First-principles data

Ba2 Sb2 Sn1 (Immm) by MACE-MPA-0 (machine-learned potential) -> atomic volume 36 Å^3/atom
C1 Nb3 Pb1 (Cmcm) by DFT-r2SCAN -> atomic volume 17 Å^3/atom
Ba4 Br10 Sn1 (I4/m) by DFT-r2SCAN -> atomic volume 37 Å^3/atom
hexagonal ZrO (P-62m), at 10 GPa by DFT-r2SCAN -> atomic volume 12 Å^3/atom; vs experimental value: ZrO (Fm-3m) at ambient pressure: volume = 12.33 Å³/atom (diffraction)
Ca1 Cu2 Sn2 Y1 (P-3m1) by AM05 -> atomic volume 22 Å^3/atom
HgZn7S6Se2 (P3m1) by PBEsol+U -> atomic volume 21 Å^3/atom
Cd1 Te8 Zn7 (P3m1) by DFT-PBEsol -> atomic volume 29 Å^3/atom
Co3 Cr1 (I4/mmm) by PET-OMat-S (machine-learned potential) -> atomic volume 11 Å^3/atom
Mo1 Ta2 W4 (R-3m), -1.2% uniaxial strain along [0001] by DFT-PBEsol -> atomic volume 16 Å^3/atom
calcium stannate (CaSnO3) (P4/mbm) by MACE-MPA-0 (machine-learned potential) -> atomic volume 13 Å^3/atom; vs experimental value: CaSnO3 (Pm-3m): volume = 10.97 Å³/atom (diffraction)
Al6 Co2 Ir1 Rh2 Ru1 (Pmm2), Pmm2 order with 17% unlike pairs by DFT-PBEsol -> atomic volume 13 Å^3/atom
As1 La2 N1 (P4/nmm) by optPBE-vdW -> atomic volume 25 Å^3/atom